## Sc₃ZnC (Imma)
phonons alone in r2SCAN, at 300 K results
electronic mean free path ℓ at T = 300 K from r²SCAN, with any spin–orbit coupling correction included: 1.6 nm
resistivity due to phonon scattering at 300 K, calculated with the r2SCAN functional and any correction for spin-orbit interaction: 182.86 uOhm cm

## Hf₃ZnO (Cmcm)
the Boltzmann equation for a metal (on r2SCAN's electron-phonon coupling, with PBEsol's spin-orbit correction) results
electronic mean free path ℓ at T = 300 K from r²SCAN, with any spin–orbit coupling correction included: 3.4 nm
resistivity due to phonon scattering at 300 K, calculated with the r2SCAN functional and any correction for spin-orbit interaction: 47.96 uOhm cm
line resistivity at 8 nm linewidth and 300 K (square cross-section, r2SCAN with any spin-orbit coupling correction): 30.1 uOhm cm
electron transport relaxation time τtr at 300 K (Drude model, r2SCAN, incl. any SOC correction): 7.3 fs
electrical resistivity anisotropy ratio (max/min): 5.21
ρel-ph (T = 300 K, lowest-resistivity direction): 24.67 uOhm cm

## Ta₂Mo₂C₃ (C2/m)
the Boltzmann equation for a metal (on r2SCAN's electron-phonon coupling, with PBEsol's spin-orbit correction) results
electronic mean free path ℓ at T = 300 K from r²SCAN, with any spin–orbit coupling correction included: 3.2 nm
resistivity due to phonon scattering at 300 K, calculated with the r2SCAN functional and any correction for spin-orbit interaction: 49.61 uOhm cm
line resistivity at 8 nm linewidth and 300 K (square cross-section, r2SCAN with any spin-orbit coupling correction): 59.5 uOhm cm
electron transport relaxation time τtr at 300 K (Drude model, r2SCAN, incl. any SOC correction): 6.4 fs
electrical resistivity anisotropy ratio (max/min): 1.35
ρel-ph (T = 300 K, lowest-resistivity direction): 44.34 uOhm cm

## V6Mo5Al (Immm)
phonons alone in r2SCAN, at 300 K results
electronic mean free path ℓ at T = 300 K from r²SCAN, with any spin–orbit coupling correction included: 5.2 nm
resistivity due to phonon scattering at 300 K, calculated with the r2SCAN functional and any correction for spin-orbit interaction: 25.19 uOhm cm

## C49 ZrSi₂
phonons alone in r2SCAN, at 300 K results
electronic mean free path ℓ at T = 300 K from r²SCAN, with any spin–orbit coupling correction included: 15.0 nm
electron-phonon resistivity ρe-ph at T = 300 K: 17.06 uOhm cm
observed: resistivity 35 μΩ cm (295 K)

## Sc₅CCl₈ (C2/m)
phonons alone in r2SCAN, at 300 K results
electronic mean free path ℓ at T = 300 K from r²SCAN, with any spin–orbit coupling correction included: 6.0 nm
electron-phonon resistivity ρe-ph at T = 300 K: 99.13 uOhm cm

## TaGa2 (Pnma)
the Boltzmann equation for a metal (on r2SCAN's electron-phonon coupling, with PBEsol's spin-orbit correction) results
electronic mean free path ℓ at T = 300 K from r²SCAN, with any spin–orbit coupling correction included: 6.1 nm
electron-phonon resistivity ρe-ph at T = 300 K: 47.50 uOhm cm
line resistivity at 8 nm linewidth and 300 K (square cross-section, r2SCAN with any spin-orbit coupling correction): 71.2 uOhm cm
electron transport relaxation time τtr at 300 K (Drude model, r2SCAN, incl. any SOC correction): 12.1 fs
maximum-to-minimum directional resistivity ratio from r2SCAN with any spin-orbit coupling correction: 1.63
electrical resistivity due to phonon scattering at 300 K in the direction of highest conductivity (r²SCAN plus any spin-orbit coupling correction): 40.76 uOhm cm

## Au3Cd (Pm-3m)
the Boltzmann equation for a metal (on r2SCAN's electron-phonon coupling, with PBEsol's spin-orbit correction) results
electronic mean free path ℓ at T = 300 K from r²SCAN, with any spin–orbit coupling correction included: 12.1 nm
resistivity due to phonon scattering at 300 K, calculated with the r2SCAN functional and any correction for spin-orbit interaction: 7.77 uOhm cm
line resistivity at 8 nm linewidth and 300 K (square cross-section, r2SCAN with any spin-orbit coupling correction): 19.0 uOhm cm
electron transport relaxation time τtr at 300 K (Drude model, r2SCAN, incl. any SOC correction): 9.2 fs
maximum-to-minimum directional resistivity ratio from r2SCAN with any spin-orbit coupling correction: 1.00
electrical resistivity due to phonon scattering at 300 K in the direction of highest conductivity (r²SCAN plus any spin-orbit coupling correction): 7.77 uOhm cm

## KCu3As2 (C2/m)
phonons alone in r2SCAN, at 300 K results
electronic mean free path ℓ at T = 300 K from r²SCAN, with any spin–orbit coupling correction included: 5.4 nm
resistivity due to phonon scattering at 300 K, calculated with the r2SCAN functional and any correction for spin-orbit interaction: 37.06 uOhm cm

## ScTi2N3 (I4/mmm)
phonons alone in r2SCAN, at 300 K results
electronic mean free path ℓ at T = 300 K from r²SCAN, with any spin–orbit coupling correction included: 3.5 nm
resistivity due to phonon scattering at 300 K, calculated with the r2SCAN functional and any correction for spin-orbit interaction: 29.21 uOhm cm

## Ni₅SnAs₂ (Immm)
the Boltzmann equation for a metal (on r2SCAN's electron-phonon coupling, with PBEsol's spin-orbit correction) results
electronic mean free path ℓ at T = 300 K from r²SCAN, with any spin–orbit coupling correction included: 5.0 nm
resistivity due to phonon scattering at 300 K, calculated with the r2SCAN functional and any correction for spin-orbit interaction: 29.91 uOhm cm
line resistivity at 8 nm linewidth and 300 K (square cross-section, r2SCAN with any spin-orbit coupling correction): 29.9 uOhm cm
τ_Drude(300 K): 9.87 fs
maximum-to-minimum directional resistivity ratio from r2SCAN with any spin-orbit coupling correction: 2.00
electrical resistivity due to phonon scattering at 300 K in the direction of highest conductivity (r²SCAN plus any spin-orbit coupling correction): 20.47 uOhm cm

## BaY₂Se₃ (P-3m1)
phonons alone in r2SCAN, at 300 K results
electronic mean free path ℓ at T = 300 K from r²SCAN, with any spin–orbit coupling correction included: 5.8 nm
resistivity due to phonon scattering at 300 K, calculated with the r2SCAN functional and any correction for spin-orbit interaction: 37.12 uOhm cm

## SrPd₄Si₂ (P4₂/mnm)
phonons alone in r2SCAN, at 300 K results
electronic mean free path ℓ at T = 300 K from r²SCAN, with any spin–orbit coupling correction included: 5.6 nm
resistivity due to phonon scattering at 300 K, calculated with the r2SCAN functional and any correction for spin-orbit interaction: 26.91 uOhm cm

## Nb5Sb4 (I4/m)
the Boltzmann equation for a metal (on r2SCAN's electron-phonon coupling, with PBEsol's spin-orbit correction) results
electronic mean free path ℓ at T = 300 K from r²SCAN, with any spin–orbit coupling correction included: 4.9 nm
resistivity due to phonon scattering at 300 K, calculated with the r2SCAN functional and any correction for spin-orbit interaction: 59.13 uOhm cm
line resistivity at 8 nm linewidth and 300 K (square cross-section, r2SCAN with any spin-orbit coupling correction): 64.8 uOhm cm
electron transport relaxation time τtr at 300 K (Drude model, r2SCAN, incl. any SOC correction): 12.1 fs
electrical resistivity anisotropy ratio (max/min): 1.55
ρel-ph (T = 300 K, lowest-resistivity direction): 45.22 uOhm cm

## ZrW7 (Im-3m)
the Boltzmann equation for a metal (on r2SCAN's electron-phonon coupling, with PBEsol's spin-orbit correction) results
electronic mean free path ℓ at T = 300 K from r²SCAN, with any spin–orbit coupling correction included: 21.9 nm
electron-phonon resistivity ρe-ph at T = 300 K: 5.69 uOhm cm
line resistivity at 8 nm linewidth and 300 K (square cross-section, r2SCAN with any spin-orbit coupling correction): 23.4 uOhm cm
electron transport relaxation time τtr at 300 K (Drude model, r2SCAN, incl. any SOC correction): 22.7 fs
maximum-to-minimum directional resistivity ratio from r2SCAN with any spin-orbit coupling correction: 1.00
electrical resistivity due to phonon scattering at 300 K in the direction of highest conductivity (r²SCAN plus any spin-orbit coupling correction): 5.69 uOhm cm

## Hf₂InC MAX phase (P6₃/mmc)
the Boltzmann equation for a metal (on r2SCAN's electron-phonon coupling, with PBEsol's spin-orbit correction) results
electronic mean free path ℓ at T = 300 K from r²SCAN, with any spin–orbit coupling correction included: 16.1 nm
resistivity due to phonon scattering at 300 K, calculated with the r2SCAN functional and any correction for spin-orbit interaction: 13.03 uOhm cm
line resistivity at 8 nm linewidth and 300 K (square cross-section, r2SCAN with any spin-orbit coupling correction): 18.6 uOhm cm
electron transport relaxation time τtr at 300 K (Drude model, r2SCAN, incl. any SOC correction): 22.2 fs
electrical resistivity anisotropy ratio (max/min): 5.90
ρel-ph (T = 300 K, lowest-resistivity direction): 9.42 uOhm cm

## Zr₃GeSi (Cmmm)
phonons alone in r2SCAN, at 300 K results
electronic mean free path ℓ at T = 300 K from r²SCAN, with any spin–orbit coupling correction included: 4.3 nm
resistivity due to phonon scattering at 300 K, calculated with the r2SCAN functional and any correction for spin-orbit interaction: 38.81 uOhm cm

## Sc6N5 (C2/m)
phonons alone in r2SCAN, at 300 K results
electronic mean free path ℓ at T = 300 K from r²SCAN, with any spin–orbit coupling correction included: 14.7 nm
electron-phonon resistivity ρe-ph at T = 300 K: 18.74 uOhm cm

## CaC (C2/m)
phonons alone in r2SCAN, at 300 K results
electronic mean free path ℓ at T = 300 K from r²SCAN, with any spin–orbit coupling correction included: 7.4 nm
resistivity due to phonon scattering at 300 K, calculated with the r2SCAN functional and any correction for spin-orbit interaction: 30.10 uOhm cm

## Zr₃GeO (Cmcm)
phonons alone in r2SCAN, at 300 K results
electronic mean free path ℓ at T = 300 K from r²SCAN, with any spin–orbit coupling correction included: 6.9 nm
electron-phonon resistivity ρe-ph at T = 300 K: 41.74 uOhm cm

## CaPd₈ (I4/mmm)
phonons alone in r2SCAN, at 300 K results
electronic mean free path ℓ at T = 300 K from r²SCAN, with any spin–orbit coupling correction included: 8.1 nm
resistivity due to phonon scattering at 300 K, calculated with the r2SCAN functional and any correction for spin-orbit interaction: 15.60 uOhm cm

## Ca₂Ir₂Si (C2/c)
the Boltzmann equation for a metal (on r2SCAN's electron-phonon coupling, with PBEsol's spin-orbit correction) results
electronic mean free path ℓ at T = 300 K from r²SCAN, with any spin–orbit coupling correction included: 14.0 nm
resistivity due to phonon scattering at 300 K, calculated with the r2SCAN functional and any correction for spin-orbit interaction: 33.60 uOhm cm
line resistivity at 8 nm linewidth and 300 K (square cross-section, r2SCAN with any spin-orbit coupling correction): 56.3 uOhm cm
electron transport relaxation time τtr at 300 K (Drude model, r2SCAN, incl. any SOC correction): 29.8 fs
maximum-to-minimum directional resistivity ratio from r2SCAN with any spin-orbit coupling correction: 6.48
electrical resistivity due to phonon scattering at 300 K in the direction of highest conductivity (r²SCAN plus any spin-orbit coupling correction): 15.74 uOhm cm

## Ni₂B (I4/mcm)
phonons alone in r2SCAN, at 300 K results
electronic mean free path ℓ at T = 300 K from r²SCAN, with any spin–orbit coupling correction included: 10.8 nm
electron-phonon resistivity ρe-ph at T = 300 K: 8.13 uOhm cm
observed: resistivity 14 μΩ cm (298 K)

## Ti₆C₅ (C2/m)
phonons alone in r2SCAN, at 300 K results
electronic mean free path ℓ at T = 300 K from r²SCAN, with any spin–orbit coupling correction included: 12.2 nm
resistivity due to phonon scattering at 300 K, calculated with the r2SCAN functional and any correction for spin-orbit interaction: 16.21 uOhm cm

## RhAs (Pnma)
phonons alone in r2SCAN, at 300 K results
electronic mean free path ℓ at T = 300 K from r²SCAN, with any spin–orbit coupling correction included: 4.4 nm
resistivity due to phonon scattering at 300 K, calculated with the r2SCAN functional and any correction for spin-orbit interaction: 55.12 uOhm cm

## Y₄As₃ (R-3m)
phonons alone in r2SCAN, at 300 K results
electronic mean free path ℓ at T = 300 K from r²SCAN, with any spin–orbit coupling correction included: 10.3 nm
electron-phonon resistivity ρe-ph at T = 300 K: 49.14 uOhm cm

## Ti₂TaSi₂ (P4/mbm)
the Boltzmann equation for a metal (on r2SCAN's electron-phonon coupling, with PBEsol's spin-orbit correction) results
electronic mean free path ℓ at T = 300 K from r²SCAN, with any spin–orbit coupling correction included: 9.9 nm
resistivity due to phonon scattering at 300 K, calculated with the r2SCAN functional and any correction for spin-orbit interaction: 19.22 uOhm cm
line resistivity at 8 nm linewidth and 300 K (square cross-section, r2SCAN with any spin-orbit coupling correction): 30.0 uOhm cm
electron transport relaxation time τtr at 300 K (Drude model, r2SCAN, incl. any SOC correction): 21.2 fs
electrical resistivity anisotropy ratio (max/min): 1.61
ρel-ph (T = 300 K, lowest-resistivity direction): 14.37 uOhm cm

## LaNi₂Si₂ (I4/mmm)
phonons alone in r2SCAN, at 300 K results
electronic mean free path ℓ at T = 300 K from r²SCAN, with any spin–orbit coupling correction included: 5.3 nm
resistivity due to phonon scattering at 300 K, calculated with the r2SCAN functional and any correction for spin-orbit interaction: 26.47 uOhm cm

## AuPb₃ (I-42m)
the Boltzmann equation for a metal (on r2SCAN's electron-phonon coupling, with PBEsol's spin-orbit correction) results
electronic mean free path ℓ at T = 300 K from r²SCAN, with any spin–orbit coupling correction included: 1.6 nm
electron-phonon resistivity ρe-ph at T = 300 K: 180.48 uOhm cm
line resistivity at 8 nm linewidth and 300 K (square cross-section, r2SCAN with any spin-orbit coupling correction): 126.7 uOhm cm
electron transport relaxation time τtr at 300 K (Drude model, r2SCAN, incl. any SOC correction): 2.8 fs
maximum-to-minimum directional resistivity ratio from r2SCAN with any spin-orbit coupling correction: 2.24
electrical resistivity due to phonon scattering at 300 K in the direction of highest conductivity (r²SCAN plus any spin-orbit coupling correction): 113.89 uOhm cm

## Y₃As₂Te (P-3m1)
the Boltzmann equation for a metal (on r2SCAN's electron-phonon coupling, with PBEsol's spin-orbit correction) results
electronic mean free path ℓ at T = 300 K from r²SCAN, with any spin–orbit coupling correction included: 15.1 nm
electron-phonon resistivity ρe-ph at T = 300 K: 20.23 uOhm cm
line resistivity at 8 nm linewidth and 300 K (square cross-section, r2SCAN with any spin-orbit coupling correction): 42.2 uOhm cm
electron transport relaxation time τtr at 300 K (Drude model, r2SCAN, incl. any SOC correction): 20.8 fs
maximum-to-minimum directional resistivity ratio from r2SCAN with any spin-orbit coupling correction: 2.98
electrical resistivity due to phonon scattering at 300 K in the direction of highest conductivity (r²SCAN plus any spin-orbit coupling correction): 15.75 uOhm cm

## Ba₅Mg₄Ag₄ (I4/m)
phonons alone in r2SCAN, at 300 K results
electronic mean free path ℓ at T = 300 K from r²SCAN, with any spin–orbit coupling correction included: 3.6 nm
resistivity due to phonon scattering at 300 K, calculated with the r2SCAN functional and any correction for spin-orbit interaction: 74.84 uOhm cm

## Sc₃TaRu₄ (I4/mmm)
the Boltzmann equation for a metal (on r2SCAN's electron-phonon coupling, with PBEsol's spin-orbit correction) results
electronic mean free path ℓ at T = 300 K from r²SCAN, with any spin–orbit coupling correction included: 24.0 nm
resistivity due to phonon scattering at 300 K, calculated with the r2SCAN functional and any correction for spin-orbit interaction: 5.29 uOhm cm
line resistivity at 8 nm linewidth and 300 K (square cross-section, r2SCAN with any spin-orbit coupling correction): 18.2 uOhm cm
τ_Drude(300 K): 28.8 fs
maximum-to-minimum directional resistivity ratio from r2SCAN with any spin-orbit coupling correction: 1.10
electrical resistivity due to phonon scattering at 300 K in the direction of highest conductivity (r²SCAN plus any spin-orbit coupling correction): 5.12 uOhm cm